Simulation summary

r2SCAN run on monoclinic FeHf29N40 in No. 12, neutral V_N finished: change of the net moment by a vacancy = 1 μB
r2SCAN run on LaYAl2O6 in Pmn21, (010) surface finished: surface energy = 1.56 J/m2
r²SCAN+rVV10 run on hexagonal CsTi15AlSn4Bi4 in No. 187 finished: formation energy = -0.33 eV/atom
r²SCAN+rVV10 run on Cs2TeS2 in Cmc21 finished: volume = 35.6 Å³/atom
r²SCAN+rVV10 run on rhombohedral Bi2SeCl in No. 166 finished: density = 7.09 g/cm³, energy above competing phases = 36 meV/atom, cohesive energy = 2.86 eV/atom, states at Fermi level = 0.06 per eV per atom
r2SCAN run on tetragonal ScZr2VN4 in No. 139, H_i finished: binding energy of one added H atom = -1.82 eV, volume that one added H atom takes up = 3.5 Å³, change of the cell's net moment with one H atom added = 0.22 μB
Boltzmann equation in r²SCAN run on stannite Cu2ZnSnS4, temperature: 300 finished: mean lattice thermal conductivity at 300 K by the Boltzmann equation in r2SCAN = 9.84 W/(m K), lattice thermal conductivity in its worst direction at 300 K by the Boltzmann equation in r2SCAN = 9.48 W/(m K), ratio of the best direction's lattice thermal conductivity to the worst's at 300 K by the Boltzmann equation in r2SCAN = 1.06, mean width of the phonons, as a share of their frequency, at 300 K by the Boltzmann equation in r2SCAN = 1.98 %, share of the lattice thermal conductivity that is tunnelling between modes at 300 K by the Boltzmann equation in r2SCAN = 1.63 % [experimental value: thermal conductivity 3 W/(m K) (300 K, measured total conductivity of a poor electrical conductor)]
r²SCAN0 run on tetragonal Ba31YO31N in No. 99 finished: density = 6.05 g/cm³, energy above competing phases = 21 meV/atom
r²SCAN+rVV10 run on W2Fe2GaSb in I-42d finished: bulk modulus = 220 GPa
r2SCAN run on trirutile MgSb2O6(201) slab finished: surface energy = 1.57 J/m2
r2SCAN run on orthorhombic MgMnN2 in No. 62 finished: volume = 10.7 Å³/atom
r2SCAN run on orthorhombic WCo2Rh(001) slab in No. 63 finished: work function = 4.98 eV
HSE06 run on AgTaMoS4 in Cmcm finished: calculated band gap = 0.85 eV
r2SCAN run on LuScC in R-3m finished: volume = 19.1 Å³/atom
r2SCAN run on monoclinic V17S32 in No. 12 finished: largest atomic moment = 1.76 μB, magnetisation = 0.28 T, size of the spin polarisation at Fermi level = 100 %, lead of parallel spins over the best other order = 5 meV per magnetic atom
HSE06 run on trigonal ordered Ba0.5Ca0.5Te in No. 164 finished: calculated band gap = 2.01 eV
r²SCAN+rVV10 run on Ta2FeCoGeSb in I212121 finished: bulk modulus = 200 GPa
r²SCAN+rVV10 run on LiAg2SbS4 in I-4 finished: volume = 22.9 Å³/atom
HSE06 run on trigonal LiGe10MoTe8Se4 in No. 156 finished: calculated band gap = 0.66 eV
r2SCAN run on tetragonal Lu2Nb3N in No. 129, He_i finished: binding energy of one added He atom = -1.68 eV, volume that one added He atom takes up = 7.0 Å³, change of the cell's net moment with one He atom added = 0.00 μB
r2SCAN run on orthorhombic RhNbO4(010) slab in No. 65 finished: surface energy = 0.90 J/m2
r²SCAN+rVV10 run on orthorhombic HgCd2Te3 in No. 36 finished: shear modulus = 13 GPa, Young's modulus = 35 GPa
HSE06 run on rhombohedral Ca2Al2Ge2Te in No. 166 finished: calculated band gap = 0.24 eV
r²SCAN+rVV10 run on monoclinic AcTe2 in No. 14 finished: formation energy = -1.69 eV/atom
r2SCAN run on cubic Nb3Pd in No. 223 finished: density = 9.23 g/cm³, energy above competing phases = 25 meV/atom, cohesive energy = 6.01 eV/atom, states at Fermi level = 1.04 per eV per atom
r2SCAN run on trigonal Ca17HgSb6(BO3)6(0001) slab in No. 157 (remark: may be polar) finished: surface energy = 0.80 J/m2
r2SCAN run on Ag7MnO12 in F-43m, (110) surface, no spin finished: work function = 5.92 eV
r2SCAN run on Pb2Ta2O7 in C2 finished: calculated least direct gap = 3.35 eV
r²SCAN+rVV10 run on ZrSn2N4 in Imma finished: formation energy = -0.56 eV/atom
r2SCAN run on triclinic AgGaSi3H2Br3 in No. 2 (remark: or more) finished: hole mass in the heaviest direction = 50 mₑ
HSEsol run on w-BN in No. 186 finished: formation energy = -1.40 eV/atom [experimental value: formation enthalpy -262 kJ/mol (w-BN (wurtzitic), 298 K, derived from measured w-BN to h-BN transformation enthalpy, differential scanning calorimetry)]
r2SCAN run on cubic YCu3Ga2Rh2O12 in No. 201 finished: formation energy = -1.52 eV/atom